Computed values

Ga2Al2NP3 [Cm, monoclinic], biaxially strained by +2% in the (100) plane, cell otherwise fixed by DFT-PBEsol -> harmonic mean of the directional hole effective masses 0.249 m_0, strain energy 10.51 meV per atom, mean in-plane stress σ∥ (positive = tensile) 4.628 GPa
Mn4Fe2PbSn intermetallic [P-4m2, tetragonal] by PBEsol+DMFT (remark: not the ground state) -> highest long-lived on-site d-electron moment in the paramagnetic (PM) phase 3.172 Bohr magnetons, maximum instantaneous local moment of a d shell 3.406 Bohr magnetons
NaSnBr3 [P1], Cm order with 57% unlike pairs by B1WC -> calculated band gap Eg 2.64 eV
CaHfSiGeO7 [P1, triclinic] by DFT-HSE06 -> enthalpy of formation -2.97 eV atom⁻¹
Al2Ni intermetallic [I4/mcm, tetragonal] by OFR2 -> calculated band gap Eg 0.00 eV
RuFeO3 (ruthenium iron oxide) [R3c, rhombohedral] by DFT-PBEsol -> enthalpy of formation -1.07 eV atom⁻¹
HfPtS4 (hafnium platinum sulfide) [P1, triclinic], pressurized to 1.5 GPa by r²SCAN+D3(BJ) -> conduction-band effective mass 0.72 m_0
Kr [Fm-3m, cubic], +3% isotropic strain within the (111) plane by DFT (LDA) -> conduction-band effective mass 0.52 m_0; vs experiment: unstrained Kr (solid, Fm-3m): electron mass = 0.5 m_e (from Wannier series of methyl iodide impurity, impurity absorption spectra)
CoPt2Cu3 [Pmmm] by DFT (LDA) -> enthalpy of formation -0.06 eV atom⁻¹
NaCaLuF6 (sodium calcium lutetium fluoride) [P3, trigonal] by DFT-r2SCAN -> conduction-band effective mass 0.55 m_0
CdSr2RhO5 (cadmium strontium rhodium oxide) [Immm, orthorhombic] by PET-MAD-S 1.6 (machine-learned potential) (remark: without LO-TO splitting) -> highest Γ-point phonon frequency 750 cm⁻¹
Sr2CoO3Cl [P4/nmm, tetragonal], NSP calculation by rMS-RPBEl (remark: doubtful: it includes the strain energy of another functional's geometry) -> E − E(FM start) -264.9 meV per Co atom
Pb2CuO2ClBr [I4mm, tetragonal] by DFT-r2SCAN -> enthalpy of formation -1.12 eV atom⁻¹
Fe3Co4Pd intermetallic [Pm, monoclinic], +0.75% isotropic strain within the (001) plane by PET-OMat-S (machine-learned potential) -> strain energy 0.516 meV per atom, mean in-plane stress σ∥ (positive = tensile) 0.903 GPa
SeS [P1], at 3 GPa by DFT (LDA) -> harmonic mean of the directional hole effective masses 0.380 m_0
YAgTe2 (yttrium silver telluride) [C2/m, monoclinic] by DFT-r2SCAN -> enthalpy of formation -1.11 eV atom⁻¹
RbNaZnSe2 (rubidium sodium zinc selenide) [C2/c, monoclinic] by MACE-MPA-0 (machine-learned potential) (remark: without LO-TO splitting) -> highest Γ-point phonon frequency 214 cm⁻¹
Ag3Mn3VTe8 [R-3m] by DFT-PBEsol -> polycrystalline transverse sound velocity 1.613 km s⁻¹, elastic-constant Debye temperature TD 187.1 K
CaLa2RhO6 (calcium lanthanum rhodium oxide) [R-3, rhombohedral], biaxially strained by -2.25% in the (0001) plane, cell otherwise fixed by OFR2 -> spin polarization near the Fermi level -92.02 %, highest spin moment of any atom 0.603 Bohr magnetons
AlB2-type BaGa2 by DFT-HSE06 -> C33 71.62 GPa, C44 25.43 GPa, Poisson's ratio (Voigt–Reuss–Hill average) 0.202, aggregate compressional wave velocity VP 3.866 km s⁻¹, polycrystalline transverse sound velocity 2.362 km s⁻¹, elastic-constant Debye temperature TD 252.0 K
wurtzite InP [P63mc] by PET-OMat-S+D3(BJ) (machine-learned potential) -> C44 26.48 GPa, Poisson's ratio (Voigt–Reuss–Hill average) 0.289, Vickers hardness (empirical model) 4.716 GPa, aggregate compressional wave velocity VP 4.714 km s⁻¹, polycrystalline transverse sound velocity 2.568 km s⁻¹, elastic-constant Debye temperature TD 289.5 K; vs experiment: InP (F-43m): Poisson's ratio = 0.292 (isotropic average of measured elastic constants), longitudinal speed of sound = 4.99 km/s, transverse speed of sound = 3.1 km/s; InP (zinc blende, F-43m): microindentation hardness = 4.22 GPa (20 g load, PMT-3 microhardness tester); InP (zincblende, F-43m): Debye temperature = 321 K (0 K)
Zn3Hg3S5Se [P1, triclinic] by DFT-r2SCAN -> calculated band gap Eg 0.94 eV
Ag2In2S3Te [C2] by M06 -> calculated smallest direct gap 1.729 eV
Co3Bi intermetallic [I4/mmm, tetragonal] by DFT-PBEsol -> density of electronic states g(E) within roughly 0.2 eV on either side of the Fermi level 1.072 states/eV per atom, mean magnitude of the group velocity on the Fermi surface 2.203 10⁵ m/s, spin polarization near the Fermi level -43.85 %, Hill-averaged shear modulus GH 60.97 GPa, VRH-averaged elastic modulus E 163.9 GPa, C11 246.2 GPa
Ta6WPd intermetallic [I4/mmm, tetragonal] by r²SCAN+D3(BJ)-ATM -> density of electronic states g(E) within roughly 0.2 eV on either side of the Fermi level 0.539 states/eV per atom
TaGeW2Si2 [Amm2, orthorhombic], pressurized to 20 GPa by DFT-r2SCAN -> density of electronic states g(E) within roughly 0.2 eV on either side of the Fermi level 0.515 states/eV per atom
BaOsF6 [R-3m], at 10 GPa by PBEsol+SOC -> highest spin moment of any atom 1.076 Bohr magnetons, maximum absolute local orbital moment 0.408 Bohr magnetons
Cd3Be2Se4Te [R3m, rhombohedral], +3% axial strain in the [0001] direction by MN12-SX -> calculated band gap Eg 0.62 eV
HfVS3Te [P3m1, trigonal], +3% isotropic strain within the (0001) plane by PBEsol+DMFT -> highest long-lived on-site d-electron moment in the paramagnetic (PM) phase 1.337 Bohr magnetons, maximum instantaneous local moment of a d shell 2.159 Bohr magnetons, quasiparticle mass renormalisation 2.450
Mg3SnSe2Te2 [R3m, rhombohedral], -2.4% isotropic strain within the (11-20) plane by DFT-r2SCAN -> conduction-band effective mass 0.26 m_0
Ga2B4N5Sb [P3m1, trigonal] by DFT-HSE06 -> calculated band gap Eg 0.00 eV
Zr2CoPtSi2 (zirconium cobalt platinum silicide) [C2/m, monoclinic] by HISS -> density of electronic states g(E) within roughly 0.2 eV on either side of the Fermi level 0.312 states/eV per atom, Hill-averaged shear modulus GH 129.2 GPa, VRH-averaged elastic modulus E 319.7 GPa, Poisson's ratio (Voigt–Reuss–Hill average) 0.238, aggregate compressional wave velocity VP 6.487 km s⁻¹, polycrystalline transverse sound velocity 3.805 km s⁻¹